Computed values

With r2SCAN, we obtain for Er<sub>2</sub>Sc<sub>3</sub>S<sub>6</sub> (space group C2/m) (remark: 4f levels left out) a calculated energy band gap of 0.0 eV.
As measured, CeO2 (Fm-3m) has a band gap of 3.19 eV. With HSE06, we obtain for cubic cerium dioxide a calculated energy band gap of 3.6 eV.
With GW (G0W0 from r²SCAN), we obtain for ScAlCO (space group P6<sub>3</sub>mc) (start: r²SCAN) a calculated energy band gap of 2.6 eV.
With HSE06, we obtain for ullmannite-type BiIrS a calculated energy band gap of 1.4 eV.
Calculations on Sn<sub>5</sub>W<sub>8</sub>O<sub>22</sub> (space group P6<sub>3</sub>/m) with HSE06 yield a calculated energy band gap of 2.4 eV.
With HSE06+D3, we obtain for chalcopyrite MgSnAs2 (space group I-42d) a calculated energy band gap of 1.5 eV.
Calculations on CaRuO<sub>4</sub> (space group P2/c) with r2SCAN yield a calculated energy band gap of 0.7 eV.
Calculations on InGa<sub>2</sub>AlO<sub>6</sub> (space group C2/c) with TASK yield a calculated energy band gap of 3.8 eV.
Experimentally, LiAlSe2 (Pna21) has a band gap of 3.6 eV (powder, optical band gap). Calculations on LiAlSe2 (space group Pna21) with G0W0 with spin-orbit coupling yield a calculated energy band gap of 4.9 eV.
With an optimally tuned hybrid with spin-orbit coupling, we obtain for ZnAl2GeN4 (space group I-42m) a calculated energy band gap of 4.7 eV.
Calculations on Sc<sub>2</sub>GaSi (space group P2<sub>1</sub>/m) with r2SCAN yield a calculated energy band gap of 0.0 eV.
With DD-r²SCANH with spin-orbit coupling, we obtain for CuMgInTe<sub>3</sub> (space group C222<sub>1</sub>) a calculated energy band gap of 1.4 eV.
Calculations on Cu<sub>2</sub>CdSnSe<sub>3</sub>S (space group Cm) with HSE06 yield a calculated energy band gap of 0.8 eV.
In the lab, LaAlO3 (R-3c) shows a band gap of 5.6 eV (single crystal, optical measurement). With HSE06, we obtain for rhombohedral LaAlO3 (space group R-3c) a calculated energy band gap of 5.3 eV.
Calculations on BaSbO<sub>2</sub>Br (space group Cmcm) with r²SCAN+rVV10 yield a calculated energy band gap of 3.2 eV.
Calculations on Ca3Ga3TaSi2O14 (space group P321) with r2SCAN yield a calculated energy band gap of 4.8 eV.
With GW (G0W0 from r²SCAN), we obtain for PbLa2Br2 (space group P-3m1) (start: r²SCAN) a calculated energy band gap of 0.5 eV.
Calculations on Hg<sub>2</sub>ZnS<sub>3</sub> (space group Cmc2<sub>1</sub>) with DD-r²SCANH with spin-orbit coupling yield a calculated energy band gap of 1.4 eV.
Measurements on CaCl2 (Pnnm) find a band gap of 10.5 eV (single crystal, XPS and quantum yield). Calculations on CaCl<sub>2</sub> (calcium chloride) (space group Pbcn) with HSE06 yield a calculated energy band gap of 7.1 eV.
In experiments on Hg2GeSe4 (I-4), the band gap is 1.17 eV (low-temperature tetragonal). With HSE06, we obtain for Hg2GeSe4 (space group I-4) a calculated energy band gap of 1.2 eV.
Experiment gives Si0.5Ge0.5 (alloy, amorphous) an optical gap of 1.45 eV (film, hydrogenated a-Si,Ge:H, about 50 at.% Ge, glow discharge, Tauc plot). Calculations on zinc-blende GeSi (space group F-43m) with an optimally tuned hybrid with spin-orbit coupling yield a calculated energy band gap of 1.0 eV.
Calculations on KHoW<sub>2</sub>O<sub>8</sub> (potassium holmium double tungstate) (space group C2/c) with HSE06 (remark: 4f levels left out) yield a calculated energy band gap of 5.2 eV.
Calculations on Mg<sub>3</sub>Te<sub>2</sub>Se (space group Cc) with G0W0 with spin-orbit coupling yield a calculated energy band gap of 3.9 eV.
Calculations on SrCaLaBiO<sub>6</sub> (space group Pc) with DD-r²SCANH with spin-orbit coupling yield a calculated energy band gap of 4.9 eV.
Experiment gives AlAs (F-43m) a band gap of 2.2 eV (298 K). With HSE06, we obtain for AlAs (aluminum arsenide) a calculated energy band gap of 2.1 eV.
Calculations on Y<sub>3</sub>CuO (space group Cmcm) with r2SCAN yield a calculated energy band gap of 0.0 eV.
With HSE06, we obtain for BeCdSi2As4 (space group I-4) a calculated energy band gap of 1.8 eV.
Experimentally, SrY2O4 (Pnma) has a band gap of 6.1 eV (vacuum-ultraviolet reflectance). Calculations on CaFe2O4-type strontium yttrium oxide with an optimally tuned hybrid with spin-orbit coupling yield a calculated energy band gap of 6.2 eV.
Calculations on TaGe (space group P2<sub>1</sub>3) with PBEsol yield a calculated energy band gap of 0.0 eV.
With HSE06, we obtain for RhPSe (space group P213) a calculated energy band gap of 1.9 eV.